| compound | symmetry | method | result | expt. |
|---|---|---|---|---|
| 1T-zirconium disulfide | - | r2SCAN | magnetic moment 0.00 μB/atom | - |
| TlCu4S3 | P4/mmm | r2SCAN | magnetic moment 0.00 μB/atom | - |
| potassium ozonide (KO3) | #140 | r2SCAN | volume 16.4 Å³/atom | volume 16.35 Å³/atom (diffraction) |
| CaPb3Te4 | #65 | HSE06 | computed band gap 1.32 eV | - |